Simulation summary

Ba4TiN4 (P-1); r2SCAN; shear modulus 18 GPa; Young's modulus 48 GPa
PtSr3P4 (Immm, No. 71); r2SCAN; formation energy -1.12 eV per atom
MnMgF5 (P-1, No. 2), start: r²SCAN; G₀W₀@r2SCAN; band gap by G0W0 from r2SCAN 4.87 eV; least direct gap within one spin by G0W0 from r2SCAN 5.05 eV; splitting of the conduction edge between the spins by G0W0 from r2SCAN 0.63 eV; splitting of the valence edge between the spins by G0W0 from r2SCAN 0.04 eV
GaPd6Se2 (I4mm, No. 107); r2SCAN; volume 17.1 Å³ per atom
Cd5Se4S (Imm2); DD-r2SCANH with spin-orbit coupling; excess of the least direct gap over the band gap by DD-r2SCANH 0.00 eV
Nb8In7LiF48 (R-3, No. 148); r2SCAN; theoretical band gap 3.00 eV
Pd2CaNaSi (C2, No. 5); LDA; shear modulus 30 GPa; Young's modulus 78 GPa
Al2Ag2SeS3 (C2, No. 5); r2SCAN+rVV10, without spin-orbit coupling, averaged at 300 K, over all directions; mean hole mass 1.79 mₑ
nickeline (NiAs) (P63/mmc), (20-21) surface, no spin; r2SCAN+rVV10; surface energy 1.17 J/m²
HfGeO4 (I4_1/amd, No. 141); r2SCAN; volume 11.6 Å³ per atom [expt.: HfGeO4 (I41/a): volume = 10.34 Å³/atom (diffraction)]
MgCdO2 (R-3m); r2SCANh; volume 11.1 Å³ per atom
CdHgTeSe (R3m, No. 160), N interstitial (N_i); r2SCAN+rVV10; binding energy of one added N atom -3.35 eV; volume that one added N atom takes up 8.3 Å³